Simulation summary

NaInTiF6 in P312 by G0W0+BSE → lowest direct exciton binding energy 1.348 eV, energy of the first bright exciton 5.170 eV, index of refraction n at a wavelength of 589 nm accounting for electron-hole attraction 1.627
ferroelectric lithium metatantalate, (101̄0) biaxial strain, ε = +1.6% by G0W0+BSE → lowest direct exciton binding energy 0.530 eV, index of refraction n at a wavelength of 589 nm accounting for electron-hole attraction 2.253; vs measured: unstrained LiTaO3 (R3c): refractive index = 2.18
SnBr4 in P-43m by HSE06+BSE → lowest direct exciton binding energy 1.789 eV, energy of the first bright exciton 2.307 eV
alpha-magnesium dihydride by HSE06+BSE → lowest direct exciton binding energy 0.427 eV, energy of the first bright exciton 5.417 eV, index of refraction n at a wavelength of 589 nm accounting for electron-hole attraction 2.209; vs measured: refractive index = 1.95 (alpha, rutile type, at 589.3 nm, in the basal plane, optical measurement)